Simulation summary

Be$_4$CdTe$_5$ [I$\bar{4}$m2] was studied in DFT-PBEsol, where its elastic-constant Debye temperature T$_D$ equals 276.6 K. RbCa$_2$O$_6$At [R$\bar{3}$] was studied in DFT-PBEsol, where its K$_0$ equals 61 GPa. Within vdW-DF-cx, tetrafluorogermane [I$\bar{4}$3m] (at 2 GPa) (remark: without LO-TO splitting) is found to have a highest-frequency Γ mode without LO–TO splitting of 705 cm^-1. scandium orthovanadate [Cmcm] was studied in DFT-PBEsol, where its polycrystalline shear modulus in the Voigt-Reuss-Hill approximation equals 46.43 GPa, its Young's modulus (Voigt–Reuss–Hill average) equals 118.2 GPa, its total energy with respect to the I41/amd structure equals 18.04 meV per atom, its Poisson's ratio from the Hill-averaged bulk and shear moduli equals 0.273 and its polycrystalline longitudinal sound velocity equals 6.597 km s⁻¹. Within PET-OMat-S+D3(BJ) (machine-learned potential), bismuthinite (bismuth sulphide) (+3.6% shear strain between [010] and [100]) is found to have a lowest zone-center optical phonon frequency (negative if imaginary) of 22.29 cm^-1. In3GaP4 [P-43m] was studied in DFT (LDA), where its calculated minimum vertical band gap equals 0.901 eV. In the lab, In0.75Ga0.25P (P63mc) shows a band gap of 1.6 eV (nanostructure, 10 K, photoluminescence assigned to band-to-band emission). Pd$_5$SnP [P4/mmm] was studied in rMS-RPBEl, where its density of states N(E) averaged over approximately E$_F$ ± 0.2 eV equals 0.435 states/eV per atom. Within DFT-PBEsol, ordered In$_{0.2}$Al$_{0.8}$N [R$\bar{3}$m] (at 4 GPa) is found to have a V/N of 9.0 A^3/atom. Within DFT-PBEsol, hafnium germanate [Cmmm] is found to have a V/N of 10.9 A^3/atom. In the lab, HfGeO4 (I41/a) shows a volume of 10.34 Å³/atom (diffraction). Within DFT-r2SCAN, W$_2$GaC [R3m] (remark: without LO-TO splitting) is found to have a highest-frequency Γ mode without LO–TO splitting of 678 cm^-1. Within PET-OMAD-S (machine-learned potential), molybdenum diphosphide [C2/m] is found to have a V/N of 14.3 A^3/atom. Within r2SCAN+D3(BJ), ZrTe2Se [P21/m] is found to have a V/N of 27.5 A^3/atom. Within HSE12, Hf$_2$Mo [Cmcm] (+2% uniaxial strain along [010], other dimensions held) is found to have a density of states N(E) averaged over approximately E$_F$ ± 0.2 eV of 0.701 states/eV per atom, an elastic strain energy of 5.394 meV per atom and an axial stress under uniaxial loading (tensile positive) of 4.262 GPa. ordered KGaS$_{1.5}$Te$_{0.5}$ [P3m1] (at 1 GPa) was studied in r2SCAN+D3(BJ) (remark: without LO-TO splitting), where its highest-frequency Γ mode without LO–TO splitting equals 293 cm^-1. CaPbTe$_2$ [R$\bar{3}$m] was studied in GLLB-SC, where its calculated band gap equals 2.60 eV. Within r2SCAN+SOC, LiVF$_6$ [Fm$\bar{3}$m] is found to have a formation energy per atom of -3.04 eV per atom. Within DFT-HSE06, Mg$_3$Ir$_2$PdIn$_3$ [P$\bar{6}$2m] is found to have a V/N of 17.7 A^3/atom. Within r2SCAN0, Sr$_6$SnSiNF [F$\bar{4}$3m] is found to have a V/N of 27.3 A^3/atom. Within DFT (LDA), Pt2Ni2AgIrAl6 [I4mm] (remark: doubtful: it includes the strain energy of another functional's geometry) is found to have a formation energy per atom of -0.69 eV per atom. Within MS2, Li$_2$PbGeTeS$_2$Se [Cm] (remark: doubtful) is found to have a CBM effective mass of 0.36 mₑ. NbPt$_2$Ni [I$\bar{4}$m2] was studied in N12, where its V/N equals 14.4 A^3/atom. HfRhPtIn [I-4m2] was studied in PBEsol+DMFT, where its largest long-lived d-shell local moment in the paramagnetic state equals 0.049 Bohr magnetons, its largest equal-time local magnetic moment of any d shell equals 1.189 Bohr magnetons and its quasiparticle mass renormalization equals 1.044. ScPtNiZn [I$\bar{4}$m2] was studied in DFT-HSE06, where its V/N equals 14.7 A^3/atom. TiTaCN [P31m] (on the lattice of VTaCN) was studied in DFT-r2SCAN, where its density of states N(E) averaged over approximately E$_F$ ± 0.4 eV equals 0.380 states/eV per atom. VMn$_2$Ga [P4/mmm] was studied in DFT (LDA) (remark: doubtful), where its calculated band gap equals 0.00 eV. Within DFT-PBEsol, Al$_2$Ni$_3$In [R$\bar{3}$m] is found to have a density of states N(E) averaged over approximately E$_F$ ± 0.2 eV of 0.489 states/eV per atom, a polycrystalline shear modulus in the Voigt-Reuss-Hill approximation of 58.05 GPa, a Young's modulus (Voigt–Reuss–Hill average) of 153.1 GPa, a C$_{11}$ of 247.5 GPa, a C$_{12}$ of 91.75 GPa and a C$_{13}$ of 101.6 GPa. MgLa$_2$SiO$_6$ [I4/m] (+1.2% biaxial strain in the (001) plane) was studied in DFT-PBEsol, where its elastic strain energy equals 3.338 meV per atom and its average in-plane normal stress (+ tensile, − compressive) equals 3.983 GPa. Within DFT-r2SCAN, BeZnSeTe [Pmm2] (+1% uniaxial strain along [001]) is found to have an elastic strain energy of 0.453 meV per atom and an axial stress under uniaxial loading (tensile positive) of 0.673 GPa. NbNO [I4$_1$md] was studied in rev-vdW-DF2, where its V/N equals 13.5 A^3/atom. Measurements on NbNO (P21/c) find a volume of 10.65 Å³/atom (diffraction). Within DFT-HSE06, Hf$_4$Nb$_4$Ni$_3$Pd [I4mm] is found to have a density of states N(E) averaged over approximately E$_F$ ± 0.4 eV of 0.609 states/eV per atom. Within DFT-HSE06, NbCo$_2$Zn [Fm$\bar{3}$m] (-1.2% biaxial strain in the (001) plane) is found to have a calculated band gap of 0.00 eV. WCuAl [Imma] was studied in LAK, where its density of states N(E) averaged over approximately E$_F$ ± 0.2 eV equals 0.263 states/eV per atom.